Na4Hf2Ge3O12 (R-3c): calculated and measured properties

Volume. Calculations give 13.68 Å³/atom with r2SCAN. Measurements give 13.04 Å³/atom (diffraction).